At the TM level, tetragonal AuTaTi (P4/nmm) shows a DOS near EF (about ±0.2 eV) of 0.913 states/eV per atom. According to r²SCAN+D3(BJ), tetragonal AgK2F5 (P4/mmm) (remark: doubtful: it includes the strain energy of another functional's geometry) has a ΔHf of -2.10 eV/atom. At the DFT-LDA level, monoclinic CsHI2 (C2/c) shows a hole eff. mass (directional harmonic avg.) of 0.717 m₀, a Hill shear modulus of 3.46 GPa, a Young's modulus (Voigt–Reuss–Hill average) of 9.34 GPa, a Poisson's ratio νH in the Hill approximation of 0.351 and a longitudinal sound velocity vl (polycrystalline) of 1.958 km s⁻¹. According to HSE06 hybrid DFT, La2Br4ICl (Amm2) (remark: doubtful: it relaxed to a cell whose proportions differ from the given one's by over 8%) has a computed bandgap energy of 3.60 eV. At the HSE06 hybrid DFT level, hexagonal La2Zn2GeSn (P-6m2) shows a B0 of 69 GPa. According to DFT (PBEsol), tetragonal InZnAgMn (P4mm) (uniaxial strain ∥ [110]: -1.5%) (remark: doubtful: it relaxed to a cell whose proportions differ from the given one's by over 8%) has a net magnetization of 0.69 μB/atom. At the PET-MAD-S 1.6 (machine-learned potential) level, orthorhombic KRbCl2F2 (Cmcm) shows a Hill shear modulus of 8.61 GPa, a Young's modulus (Voigt–Reuss–Hill average) of 23.08 GPa, a highest zone-center phonon frequency of the computed cell of 444.0 cm-1, an energy relative to the composition-weighted average of RbClF and KClF in their I4/mmm forms of 6.004 meV per atom, a Poisson's ratio νH in the Hill approximation of 0.340 and a longitudinal sound velocity vl (polycrystalline) of 3.587 km s⁻¹. At the DFT (PBEsol) level, monoclinic ZrKAsO5 (C2/c) shows a ΔHf of -2.30 eV/atom. According to DFT (PBEsol), cubic BaSi2 (uniaxial strain ∥ [001]: +1.5%) has a minimum optical phonon frequency ω_min at the Γ point (imaginary modes negative) of 54.43 cm-1. At the r2SCAN meta-GGA level, Sr2CaCu (P4mm) (on the lattice of Sr2CaAu) shows an electron-phonon resistivity at 300 K of 22.1 micro-ohm cm. According to r²SCAN+rVV10, Nb2O5 (C2/m) (-0.8% uniaxial strain along [100]) (remark: doubtful: it relaxed to a cell whose proportions differ from the given one's by over 8%) has a computed bandgap energy of 2.87 eV. When unstrained Nb2O5 (phase not stated) is measured, the band gap is 3.48 eV. At the AM05 level, monoclinic SnAg5 (C2) shows a DOS near EF (about ±0.2 eV) of 0.274 states/eV per atom. According to rVV10, B2Cl3I3 (P-6) (remark: doubtful) has a hole eff. mass (directional harmonic avg.) of 1.752 m₀. At the DFT (PBEsol) level, rhombohedral RhAlF6 (R-3) shows a ΔHf of -2.50 eV/atom. At the r2SCAN meta-GGA level, orthorhombic ZnAg2MgBa (Imm2) shows a computed bandgap energy of 0.00 eV. At the MACE-MPA-0 (machine-learned potential) level, Ti2GaAl (Fm-3m) shows a minimum optical phonon frequency ω_min at the Γ point (imaginary modes negative) of 154.0 cm-1. According to r²SCAN+D3(BJ), monoclinic ordered AlSe0.5S0.5 (Cm) has a conduction-band effective mass of 0.48 m₀. According to OFR2, TiNb2V (F-43m) has an average volume per atom of 16.3 Å³ per atom. According to PET-OMat-S (machine-learned potential), tetragonal Ru5TiSi4 (P4/mmm) has a ΔHf of -0.65 eV/atom. At the MACE-MPA-0 (machine-learned potential) level, cubic Rb (Im-3m) shows an average volume per atom of 88.4 Å³ per atom. When it is measured, the volume is 88.23 Å³/atom (77 K, diffraction). At the r2SCAN meta-GGA level, tetragonal GaInCu2Se4 (I-42m) shows a cell parameter a of 5.708 angstrom, a lattice constant c of 11.36 angstrom, a ρ of 5.632 g/cm^3 and a mean NN distance of 2.441 angstrom. At the DFT (PBEsol) level, InAl4PAs4 (R3m) shows a S-wave velocity of the polycrystalline material of 3.073 km s⁻¹ and an elastic Debye temperature θD of 356.6 K. According to HSE06 hybrid DFT, rhombohedral FeVF6 (R-3) has a ΔHf of -3.04 eV/atom. According to HSE06 hybrid DFT, orthorhombic MoS3 (Imma) ((001)-plane biaxial strain: -1%) has a minimum optical phonon frequency ω_min at the Γ point (imaginary modes negative) of -303.2 cm-1.